DFT results

Crystal & Space group & System & experiment & Method & Remark & Cell volume per atom [Å3/atom] \\
\hline
hafnium silicon selenide & P4/nmm & - & volume 18.27 Å³/atom (diffraction) & PBE+D3(BJ)-ATM+SOC & - & 17.7 \\
CuSnO$_{2}$ & P4mm & - & - & DFT (LDA) & - & 14.6 \\
Ga$_{5}$As$_{4}$Sb & R3m & (10$\bar{1}$0) biaxial strain, ε = -3% & - & MACE-MPA-0 (machine-learned potential) & - & 24.0 \\
Ta$_{2}$ZrC$_{2}$Si & P$\bar{3}$m1 & - & - & MACE-MPA-0 (machine-learned potential) & - & 13.8 \\
CdSb$_{2}$ & Pna2$_{1}$ & - & - & PET-OMat-S (machine-learned potential) & - & 37.5 \\
GaB5N6 & P-62m & -1.6% biaxial strain in the (11-20) plane & - & GFN1-xTB (tight binding) & doubtful: it relaxed to a cell whose proportions differ from the given one's by over 8% & 10.3 \\
Hg$_{2}$Cd$_{4}$SeS$_{5}$ & P3m1 & (11$\bar{2}$0) biaxial strain, ε = +1.5% & - & Stillinger-Weber (force field) & - & 25.9 \\
SnCu$_{3}$ & P6$_{3}$/mmc & - & SnCu3 (Cmcm): volume 14.29 Å³/atom (293 K, diffraction) & MACE-MPA-0 (machine-learned potential) & - & 14.5 \\